Simulation summary

YInGaN3 [No. 12]; HSE06@PBE; calculated band gap: 1.55 eV
1T-HfSe2 [P-3m1], +0.75% biaxial strain in the (0001) plane; GW (G₀W₀@LDA); calculated band gap: 0.77 eV; vs experiment: unstrained HfSe2 (1T octahedral layered, P-3m1): band gap 1.13 eV
Mn3IrAl3Sn [P-6m2]; DFT (LDA); calculated band gap: 0.00 eV
Zn3PbO4 [No. 160]; DFT (LDA); calculated band gap: 0.97 eV
SnGe3Si8 [No. 156], -1.2% (0001) biaxial strain; DFT-r2SCAN (remark: doubtful: so small a gap may close between the k-points); calculated band gap: 0.02 eV
SrCaF4 [No. 227]; DFT (LDA); calculated band gap: 6.88 eV
NaMoC3 [No. 221]; DFT (LDA); calculated band gap: 0.00 eV
NaLiNb2O6 [No. 146]; PBE0@PBE; calculated band gap: 5.83 eV
GeSi9C2 [No. 156], +1.5% (0001) biaxial strain; optB86b-vdW; calculated band gap: 0.00 eV
KPrH2 [P-3m1], at 1.5 GPa; DFT-r2SCAN; calculated band gap: 0.00 eV
SnO [No. 31]; rVV10; calculated band gap: 1.44 eV; vs experiment: SnO (P4/nmm): band gap 0.7 eV
Au4CoIn2Sn [Pmm2]; DFT-PBE; calculated band gap: 0.00 eV
GeSc2Se2Te2 [No. 119], under 4 GPa pressure; DFT-PBEsol; calculated band gap: 0.00 eV
Ga2PBi [No. 160], -1% [0001] uniaxial strain; DFT-PBE; calculated band gap: 0.00 eV
VCl3 [No. 148]; DFT (LDA); calculated band gap: 0.00 eV; vs experiment: VCl3 (R-3): band gap 2.08 eV (film, 1 layer, 4.3 K, scanning tunnelling spectroscopy)
MgF2 [P6222]; PBE0@PBE; calculated band gap: 9.36 eV; vs experiment: MgF2 (P42/mnm): band gap 12.4 eV (reflectance)
Mg2CdZn2O5 [No. 160], +2.25% (10-10) biaxial strain; DFT (LDA); calculated band gap: 0.43 eV
WSeTe, ultrathin sheet, biaxial in-plane strain ε = +0.5%; PW91; calculated band gap: 1.45 eV
Be3InPSb2 [P-6m2], on the lattice of Be3InPAs2; DFT-r2SCAN; calculated band gap: 0.00 eV
Ti5Te4 [No. 87]; DFT-PBEsol; calculated band gap: 0.00 eV
CdZn3S4 [No. 156]; PBE+D3; calculated band gap: 1.65 eV; vs experiment: Cd0.25Zn0.75S (alloy, P63mc): band gap 3.2 eV (film, optical absorption)
SrAl2HfO6 [No. 123], under 6 GPa pressure; PBE0@PBE; calculated band gap: 4.63 eV
WMoS2Se2 [No. 187], -1.5% (0001) biaxial strain; HSE06@PBE; calculated band gap: 1.30 eV; vs experiment: WMoS2Se2 (alloy, P63/mmc): optical gap 1.74 eV (nanostructure, UV-Vis absorbance)
Sb2SeTe2, ultrathin sheet, uniaxial Δa/a_0 = -0.75%, with a the shortest lattice vector; PBE0@PBE; calculated band gap: 1.67 eV
CdHfO3 [No. 161], keeping the ZnHfO3 lattice; SCAN; calculated band gap: 3.55 eV
LaYLu2O6 [No. 164]; HSE06@PBE; calculated band gap: 4.90 eV
LuGa2AlO6 [R3]; MS2; calculated band gap: 3.42 eV
TiSiC2 [No. 186]; DFT-r2SCAN; calculated band gap: 1.28 eV
Mo3InTe3 [No. 176]; PW91; calculated band gap: 0.00 eV; vs experiment: band gap 0 eV (a metal, no gap)
cubic ZnTe, -1% (001) biaxial strain; HSE06@PBE; calculated band gap: 1.94 eV; vs experiment: unstrained ZnTe (F-43m): band gap 2.39 eV (2 K)
SrMg2N2 [No. 99], -1.5% [100] uniaxial strain; GW (G₀W₀@PBE); calculated band gap: 1.94 eV
Mg2Pb4S5Se [No. 156], keeping the Mg2Cd4S5Se lattice; DFT-PBE; calculated band gap: 0.63 eV